First-principles data

We ran PBE on the (010) surface plane of Ge₅STe₄ (Cm, #8) (thickness t = 8.2 Å) and found that its IP is 4.63 eV.
When the (010) surface of K2AgTaS4 (Fddd) (13.5 Å film) is calculated with LAK, the IP is 5.29 eV.
We ran PBE on SrCaCu₂O₄ (I4/mmm, #139) and found that its cell length a is 5.539 Å and its c is 6.696 Å.
When FeSi-type ruthenium monosilicide (P2₁3, #198) is calculated with HSE06 (remark: doubtful: the step to a band edge, which was taken from another method's bands, may not hold here), the computed direct band gap is 0.737 eV. Experiment gives it a band gap of 0.26 eV (electrical transport).
We ran PBEsol on shandite-type Co₃In₂S₂ (remark: doubtful) and found that its density of states N(E) averaged over approximately EF ± 0.4 eV is 0.708 states/eV per atom.
When InGaAl₂N₄ (Cm, #8) is calculated with PBEsol, the computed band-gap energy is 1.84 eV.
We ran LDA on the (110) surface of NbMo (I41/amd) (9.0 Å film) and found that its vacuum work function is 4.64 eV.
When the (100) surface of PtNiSi2 (Pmn21) (7.0 Å film) is calculated with PBE, the vacuum work function is 4.84 eV.
When the (001) surface plane of Ru₂Rh (C2/m, #12) (thickness t = 18.4 Å) is calculated with SevenNet-0 (machine-learned potential), the surface formation energy is 2.30 J m-2.
We ran PBE on α-potassium bifluoride and found that its one-third of the trace of the high-frequency dielectric tensor is 1.920, its static refractive index n(0) averaged over directions is 1.386 and its extraordinary minus ordinary refractive index is -0.025. Measurements on it find a refractive index of 1.327 (at 589 nm, least principal value).
We ran PET-MAD-S 1.6 (machine-learned potential) on the (101̄0) surface plane of Ta₂TiC₃ (P3̄m1, #164) (thickness t = 10.8 Å) and found that its surface formation energy is 4.05 J m-2.
We ran SevenNet-l3i5 (machine-learned potential) on W3Ge2Si4 (C2/m) and found that its atomic volume is 14.2 Å³ per atom.
We ran r2SCAN on AlIn₂Ga₃As₆ (Cm, #8) and found that its atomic volume is 24.6 Å³ per atom.
When the neutral Fᵢ defect in low cristobalite (silica) (in the oxygen-rich limit, using a cell of 24 atoms) is calculated with PW91 (remark: doubtful: it includes the strain energy of another functional's geometry), the E_f is 0.44 eV.
When MgGaAlO4 (Imma) is calculated with PBE+D3, the computed widest band gap in the vicinity of the Fermi level is 3.961 eV and the computed gap between the highest occupied and lowest unoccupied levels is 3.961 eV.
We ran PBEsol on a slab model of the (0001) surface of Ni₂In₃ (thickness ≈ 10 Å, Ga substituted for the outermost In) and found that its average nearest-neighbor distance ⟨dNN⟩ is 2.523 Å, its vertical height h between the lowest and highest atoms is 8.445 Å and its nearest-neighbor distance between a substituted site and the rest of the film is 2.416 Å.